Si8C7Ge (No. 6), uniaxially strained by -2.4% along [001] by PET-OMAD-S (machine-learned potential) => average volume per atom 11.2 Å³/atom
MgSiO3 (No. 161), uniaxially strained by -1.5% along [0001] by PBEsol => average volume per atom 8.5 Å³/atom [measured: unstrained MgSiO3 (Pbca): volume 10.40 Å³/atom (diffraction)]
alpha-Si3N4 by PET-OMat-S (machine-learned potential) => average volume per atom 10.7 Å³/atom [measured: volume 10.49 Å³/atom (diffraction)]
BiTe (bismuth telluride) (No. 166), ε_biax = +1% in the (0001) plane by vdW-DF-cx => average volume per atom 33.1 Å³/atom [measured: unstrained BiTe (P-3m1): volume 33.94 Å³/atom (diffraction)]
beta-SnSe, ε_biax = -0.75% in the (010) plane by rev-vdW-DF2 => average volume per atom 26.5 Å³/atom [measured: unstrained SnSe (Fm-3m): volume 27.27 Å³/atom (diffraction)]
Ta2VC3 (tantalum vanadium carbide) (No. 139), ε_biax = -0.75% in the (001) plane by PET-OMat-S (machine-learned potential) => average volume per atom 10.5 Å³/atom
α-Al2O3 (R-3c), at 12 GPa by rigid-ion Morse (force field) => average volume per atom 8.0 Å³/atom [measured: Al2O3 (R-3c) at ambient pressure: volume 8.47 Å³/atom (diffraction)]
ordered Sn0.5Si0.5O2 (No. 216), under 0.5 GPa by MACE-MPA-0 (machine-learned potential) => average volume per atom 22.8 Å³/atom
TaWCN (No. 160) by LDA => average volume per atom 10.5 Å³/atom
Sr2HfZrO6 (strontium hafnium zirconium oxide) (No. 12) by MACE-MPA-0+D3(BJ) (machine-learned potential) => average volume per atom 13.9 Å³/atom
Au2PCl (No. 160) by PBEsol+D4 => average volume per atom 21.0 Å³/atom
W-Ni compound WNi (No. 123) by r2SCAN+rVV10 => average volume per atom 13.0 Å³/atom
In3GaN3As (No. 38) by GFN1-xTB (tight binding) => average volume per atom 18.1 Å³/atom
LaBiAl2O6 (P4/mmm) by PBE => average volume per atom 11.1 Å³/atom
NaCuCl2 (sodium copper chloride) (No. 123) by PET-OMat-S (machine-learned potential) => average volume per atom 19.3 Å³/atom
Ga2PN (No. 46), Ima2 configuration by PBEsol => average volume per atom 15.5 Å³/atom